| Compound | Space group | Case | measured | Method | Remark | Incompressibility [GPa] |
|---|---|---|---|---|---|---|
| yttrium sulfide | P-3m1 | - | - | LDA+SOC | - | 77 |
| K2Na2PoTe | P4/nmm | - | - | LDA | - | 21 |
| Pd<sub>2</sub>ScMg | Cmmm | - | - | PET-MAD-S 1.6 (machine-learned potential) | - | 88 |
| Mg<sub>3</sub>PN<sub>3</sub> | P6<sub>3</sub>/mmc | fixed Mg<sub>3</sub>BN<sub>3</sub> cell | - | PBEsol | - | 122 |
| SnNb<sub>2</sub> | I4/mmm | - | - | r2SCAN | - | 162 |
| CsAlTe2 | Ama2 | - | - | PET-OMAD-S (machine-learned potential) | - | 6 |
| ordered Mg<sub>0.6</sub>Hg<sub>0.4</sub>S | I-4m2 | - | - | PET-MAD-S 1.6 (machine-learned potential) | - | 57 |
| TiNb2Sn | P42/mmc | - | - | HSE06 | doubtful: the cell is unstable against strain in DFT | 159 |
| WMo15 | Pm-3m | - | - | EAM (force field) | - | 270 |
| ordered ScAs<sub>0.5</sub>Sb<sub>0.5</sub> | R-3m | - | - | PET-OMAD-S (machine-learned potential) | - | 77 |
| Zn<sub>4</sub>IrCr | C2/m | - | - | r2SCAN | not the ground state | 145 |
| FePdNi | Imm2 | - | - | PET-OMat-S (machine-learned potential) | - | 148 |
| Lu<sub>2</sub>MgS<sub>3</sub> | P-3m1 | - | - | PET-OMat-S (machine-learned potential) | - | 89 |
| V<sub>2</sub>Nb<sub>2</sub>B<sub>3</sub> | C2/m | - | - | MACE-MPA-0 (machine-learned potential) | - | 198 |
| Co6PtNi2 | P-3m1 | - | - | PET-OMat-S (machine-learned potential) | - | 178 |
| CdPd<sub>2</sub>Sc | Fm-3m | - | - | r2SCAN | - | 127 |
| gillespite-type CrSrSi<sub>4</sub>O<sub>10</sub> | - | - | - | HSE06 | - | 95 |
| Co<sub>7</sub>RuTa<sub>4</sub> | P2/m | - | - | SevenNet-0 (machine-learned potential) | - | 213 |
| Co<sub>3</sub>RhN | Pm-3m | - | - | PET-OMat-S (machine-learned potential) | - | 198 |
| Al<sub>6</sub>Ir<sub>5</sub> | Immm | - | - | MACE-MPA-0 (machine-learned potential) | - | 221 |
| Co3CuAg4 | P4/mmm | - | - | SevenNet-0 (machine-learned potential) | - | 109 |
| Co3Fe | Pmmn | - | - | EAM (force field) | - | 172 |
| AlB2-type manganese diboride | - | - | bulk modulus = 169.9 GPa (powder, X-ray diffraction in a diamond anvil cell) | CHGNet 0.3.0 (machine-learned potential) | not the ground state | 324 |
| CuPt<sub>12</sub>Ti<sub>3</sub> | P4/mmm | - | - | r2SCAN | - | 252 |